First-principles data

Measurements on TiCo2Sn (Fm-3m) find an ordered moment of 1.03 μB (for Co, Moment per Co). According to PBEsol, TiCo2Sn in P4/mmm, tetragonal has a D(E) averaged from about 0.2 eV below to about 0.2 eV above E_F of 0.770 states/eV per atom, a mean carrier speed at the Fermi energy of 1.956 10⁵ m/s, a spin polarization P close to the Fermi level of -29.24 % and a largest local spin magnetic moment μ_spin of 0.741 Bohr magnetons.
According to MACE-MPA-0 (machine-learned potential), Pb4CdS5 in I4/mmm, tetragonal has a volume per atom of 26.3 A^3/atom.
At the MS-PBEl level, Cd3SbBr3 in Pm shows an electron effective mass of 0.17 m_e.
At the PBEsol+D3(BJ) level, CH3Cl3Sn in Pnma, orthorhombic (shear strain of +3.6% between the [001] and [010] directions) (remark: doubtful) shows a harmonic mean of the directional hole effective masses of 1.742 m_e.
According to r2SCAN, In3Al2P3As2 in R3m, rhombohedral has a calculated bandgap energy of 1.15 eV.
According to HSE06, Ga2TeSe in Ima2 (+1.5% biaxial strain in the (001) plane) has a unit-cell edge length a of 6.563 angstrom, a b of 8.115 angstrom, a cell length c of 7.942 angstrom, a mass density of 5.434 g/cm³, a mean nearest-neighbor separation of 2.702 angstrom and a shortest Se nearest-neighbour distance of 2.441 angstrom.
According to DD-RSH-CAM, Mg3OSe2 in Immm, orthorhombic has a strong-absorption edge at α = 10 × 10⁴ cm⁻¹ of 4.760 eV, an optical reflectance for 589 nm light of 15.77 %, a RI at 589 nm of 2.317, an Im(ñ) at 589 nm of 0.000, a RI at 193 nm of 3.321 and an Im(ñ) at 193 nm of 1.340.
According to r2SCAN+rVV10, Os2B3 in P63/mmc has a D(E) averaged from about 0.2 eV below to about 0.2 eV above E_F of 0.165 states/eV per atom.
At the HSE06+D3 level, C2BrNO in P-1, triclinic (at the lattice parameters of C2ClNO) shows a calculated smallest direct gap of 4.308 eV.
In experiments on GeS (Pnma), the hole mass is 1.59 m_e (orthorhombic layered, along b, 77 K, ARPES). At the rev-vdW-DF2 level, orthorhombic GeS in Pnma, orthorhombic shows a harmonic mean of the directional hole effective masses of 0.447 m_e.
According to PET-OMat-S (machine-learned potential), Ti3Rh6Fe2Ni in C2/m, monoclinic has a volume per atom of 13.7 A^3/atom.
According to r2SCAN, Mg2LiAlTe4 in I-42m has an electron effective mass of 0.41 m_e.